Simulation summary

crystal & space group & system & experimental value & method & remark & result \\
\hline
SrZrO$_3$ & R3m & - & - & rigid-ion Morse (force field) & doubtful; without LO-TO splitting & top optical phonon 872 cm⁻¹ \\
VHfTaS$_6$ & P3m1 & +2% uniaxial strain along [1-100], other dimensions held & - & PBE & - & net moment 0.12 μB per atom \\
CdCoO$_2$ & P4/mmm & - & - & CHGNet 0.3.0 (machine-learned potential) & not the ground state & shear modulus (Hill average) 37.64 GPa; Young's modulus (Hill average) 104.9 GPa; elastic constant C11 228.0 GPa; elastic constant C12 147.3 GPa; elastic constant C13 134.3 GPa; elastic constant C33 200.2 GPa \\
NbMo$_2$WSe$_8$ & Pmm2 & +0.75% biaxial strain in the (010) plane & - & rVV10 & - & density of states within about 0.4 eV of the Fermi level 0.364 states/eV per atom; energy relative to the unstrained cell 1.457 meV/atom; mean in-plane stress, positive in tension 1.381 GPa \\
Ni$_2$Ge & Pnma & -0.75% biaxial strain in the (001) plane & - & PBE & - & lattice constant a 5.118 Å; lattice constant b 3.806 Å; lattice constant c 7.326 Å; density 8.843 g/cm³; mean distance to the nearest neighbour 2.385 Å; shortest distance from Ni to its first shell of neighbours 2.371 Å \\
half-Heusler TiNiSn & - & - & Poisson's ratio 0.271 (half-Heusler, polycrystal, hot-pressed), Debye temperature 417 K (calorimetric, low-temperature specific heat) & PBEsol & - & Poisson's ratio (Hill average) 0.272; longitudinal speed of sound in a polycrystal 5.702 km/s; transverse speed of sound in a polycrystal 3.190 km/s; elastic Debye temperature 412.6 K \\
Cd$_2$InAl$_3$O$_8$ & Cm & +3% biaxial strain in the (001) plane & - & PBE & - & hole mass (harmonic mean over directions) 2.486 m_e \\
Pb$_2$HfTiO$_6$ & I4/m & -0.75% biaxial strain in the (001) plane & - & mBJ & - & calculated smallest direct gap 3.064 eV \\
cubic BaZrO$_3$ & Pm$\bar{3}$m & +1% uniaxial strain along [111], other dimensions held & unstrained BaZrO3 (cubic perovskite, Pm-3m): smallest direct gap 4.89 eV (UV-visible transmittance) & PBE & - & calculated smallest direct gap 3.325 eV \\
SiGe & R3m & - & Si0.5Ge0.5 (diamond-type random alloy, Fd-3m): highest zone-centre phonon 490 cm⁻¹ (film, 300 K, Raman scattering) & GFN1-xTB (tight binding) & without LO-TO splitting & top optical phonon 410 cm⁻¹ \\
Hf$_2$ZrSiO$_8$ & Pm & - & - & PBEsol & - & density 7.659 g/cm³; mean distance to the nearest neighbour 1.893 Å; lattice constant a 5.365 Å; lattice constant b 3.507 Å; lattice constant c 7.113 Å; β of the conventional cell 101.7 ° \\
Al$_2$AsN & Cm & -0.5% biaxial strain in the (010) plane & - & r²SCAN & - & energy relative to the unstrained cell 0.521 meV/atom; mean in-plane stress, positive in tension -1.028 GPa \\